When monoclinic As1 Cs1 Eu1 Te3 (P2_1/c) is calculated with r2SCAN+rVV10 (remark: the magnetic order is undecided), the highest magnetic moment on any atom is 6.86 Bohr magnetons, the μ_0M_s is 0.00 T and the energy advantage of parallel spin alignment over the best alternative arrangement is 0.0 meV per magnetic atom.

When tetragonal B2 Co2 Ta1(110) (I4/mmm) (non-spin-polarized) is calculated with DFT-r2SCAN, the WF is 4.3 eV.

We ran r2SCAN, against HSE06's band edges on the C interstitial (C_i) in triclinic Ga4 O9 Sr3 (P-1) and found that its donor CTL below the CB minimum is 1.32 eV, its defect acceptor level above the valence band edge is 3.61 eV and its deepest defect transition level, from the nearer of the VBM and CBM is 1.75 eV.

We ran the study of adsorption in HSE06 (starting from r2SCAN+rVV10's structures) on monoclinic Cl1 Cu1 Se1 Te1(001) (P2_1/c) and found that its adsorption energy E_ads of CO calculated with the HSE06 hybrid functional is -0.03 eV.

When monoclinic Ba2 La1 O6 Ta1 (C2/m) is calculated with DFT-HSE06 (remark: without LO-TO splitting), the top zone-centre optical mode is 793 1/cm.

When tetragonal Au3 In1 Pd4 (I4/mmm) is calculated with DFT-r2SCAN, the elastic shear modulus is 43 GPa and the modulus of elasticity is 119 GPa.

We ran DFT-r2SCAN on tetragonal Mo2 Nb3 Ru1(113) (P4/mmm) and found that its WF is 3.8 eV.

We ran DFT-HSE06 on trirutile magnesium bismuthate and found that its computed lowest direct bandgap is 1.21 eV, its density is 7.91 g cm⁻³ and its formation energy with respect to competing phases is 54 meV/atom. Experiment gives it a band gap of 1.66 eV (trirutile, powder, UV-Vis diffuse reflectance).

We ran r2SCAN, with faces that a learned potential relaxed and DFT didn't on Ba2CoO4 (Pnma) and found that its nanoparticle formation energy ΔEf at a size of 5 nm, using slab models relaxed only with a machine-learned interatomic potential is -2.184 eV atom⁻¹.

When tetragonal Cu3 Si1 Te4 (I-42m) is calculated with r2SCAN+rVV10, the magnetic moment per atom is 0.0 μB per atom.

We ran DFT-r2SCAN on interstitial N in Cu4Si (I4/m) and found that its N–host binding energy for a single guest atom is -1.59 eV, its relaxation volume of one N interstitial is 10.6 Å3 and its change in total cell magnetisation on addition of one nitrogen atom is 0.00 Bohr magnetons.

When orthorhombic Cu2 Lu2 O5(101) (Pna2_1) is calculated with DFT-r2SCAN (remark: may be polar), the surface energy γ is 1.3 J m⁻².

We ran r2SCAN+rVV10 on CdZn3Te4 (P-43m) and found that its density is 5.73 g cm⁻³, its formation energy with respect to competing phases is 11 meV/atom and its E_coh is 2.57 eV atom⁻¹.

We ran DFT-r2SCAN on monoclinic Ag2 In2 S3 Se1(101) (C2) and found that its non-dissociative H2 adsorption energy with the r2SCAN functional is -0.07 eV.

We ran DFT-r2SCAN on hexagonal S6 Sn1 Ta3 (P6_3/mcm) and found that its ΔEf is -1.1 eV atom⁻¹.

We ran DFT-r2SCAN on hexagonal Hf1 Si1 W1(10-11) (P-62m) and found that its surface energy γ is 2.6 J m⁻².